Computed values

r2SCAN predicts that Ca2Mg3In (No. 194) has a volume per atom of 27.0 Å3/atom.
r2SCAN+rVV10 gives Lu4Y2O9 (No. 12) a ΔEf of -3.90 eV atom⁻¹.
r2SCAN predicts that K2NaSb (P63/mmc) has a volume per atom of 37.6 Å3/atom.
PBE force theorem, Monte Carlo predicts that Mn5Co2PtAs2 (No. 131) (transition: Néel) has an antiferromagnetic ordering temperature T_N (force theorem) of 788 K.
PBE gives sodium lutetium sulfide (NaLuS2) (No. 166) a volume per atom of 22.0 Å3/atom. As measured, it has a volume of 21.49 Å³/atom (293 K, diffraction).
r2SCAN gives EuRhPd (Imma) a shear modulus of 46 GPa and a Young's modulus of 123 GPa.
r2SCAN predicts that Ba3Bi2O7 (No. 139) has a ΔEf of -2.12 eV atom⁻¹.
r2SCAN+U gives bismuth chromite (BiCrO3) (No. 161) a largest altermagnetic band splitting of 0.26 eV, a mean altermagnetic band splitting of 0.046 eV and a stabilization energy of the best altermagnetic state over the best non-altermagnetic state of 3.8 meV per magnetic atom.
r2SCAN+U gives iron orthotitanate (Fe2TiO4) (No. 88) a volume per atom of 11.1 Å3/atom. Measurements on Fe2TiO4 (Fd-3m) find a volume of 11.14 Å³/atom (diffraction).
r2SCAN predicts that SmFeC2 (No. 38) has a mass density of 7.30 g/cc, an energy relative to competing phases of 5 meV atom⁻¹ and a density of states at the Fermi energy of 0.02 per eV per atom.
r2SCAN gives LiRe6Ni6B6 (No. 166) (treated as non-magnetic) a volume per atom of 11.7 Å3/atom.
r2SCAN gives La3MnGaSe7 (P63) a ΔEf of -1.80 eV atom⁻¹.
r2SCAN gives Sr2LaFe2O7 (I4/mmm) a mass density of 5.90 g/cc, an energy relative to competing phases of 7 meV atom⁻¹, an E_coh of 5.69 eV atom⁻¹ and a density of states at the Fermi energy of 0.05 per eV per atom.
optB86b-vdW predicts that SmHoIn2O6 (No. 38) has a volume per atom of 12.7 Å3/atom.
HSE06 predicts that LuScSnI2 (No. 10) has a calculated E_gap of 0.19 eV.
r2SCAN gives LaB4C2 (No. 139) a calculated E_gap of 0.00 eV.
r2SCAN+rVV10 gives CsAl2F7 (No. 13) a ΔEf of -3.77 eV atom⁻¹.
r2SCAN gives MgCdSn (No. 186) a calculated E_gap of 0.00 eV.
r2SCAN gives HfMn2Si2 (No. 139) a mass density of 8.06 g/cc, an E_coh of 4.99 eV atom⁻¹ and a density of states at the Fermi energy of 0.384 per eV per atom.
rev-vdW-DF2 predicts that antimony selenoiodide (SbSeI) (No. 62) has a calculated E_gap of 1.25 eV. In the lab, SbSeI (Pnma) shows a band gap of 1.61 eV (SbSI type).
HSE06 predicts that LiSrNbO4 (No. 82) has a net magnetization of 0.00 Bohr magnetons per atom.
r2SCAN gives TaRe2B6 (No. 63) a calculated E_gap of 0.00 eV.
r2SCAN predicts that LiNiO2 (P21/c) (remark: the magnetic order is undecided) has a maximum local magnetic moment of 0.84 μ_B, a net magnetization of 0.00 T and an energy by which FM order is favored over the best competing order of 0.0 meV per magnetic atom.
PBEsol+U+V gives Na2WTcO6 (No. 14) (element: Tc) a mean linear-response U of 5.36 eV, an average intersite interaction V with the ligands from linear-response theory of 1.57 eV and a d-projected weight at the valence-band maximum (VBM) within PBEsol+U+V of 31 %.
r2SCAN gives NdPt2Pb (No. 194) (remark: 4f moments left out) a net magnetization of 0.00 Bohr magnetons per atom.
r2SCAN gives NaSr4Sb3O12 (No. 14) a volume per atom of 13.4 Å3/atom.
r2SCAN gives Au4IrO4 (No. 87) a volume per atom of 23.4 Å3/atom.
r2SCAN predicts that TaSeBr (P-1) (no spin) has a calculated E_gap of 0.13 eV.
r2SCAN gives CeCoSi3 (No. 107) a net magnetization of 0.00 Bohr magnetons per atom.
r2SCAN gives CaAu4Cd2 (No. 139) a bulk modulus of 95 GPa.
HSE06 gives CsKAu2S4 (P4/mbm) a calculated E_gap of 2.08 eV.
HSE06 gives RuPI (No. 198) a calculated E_gap of 0.79 eV.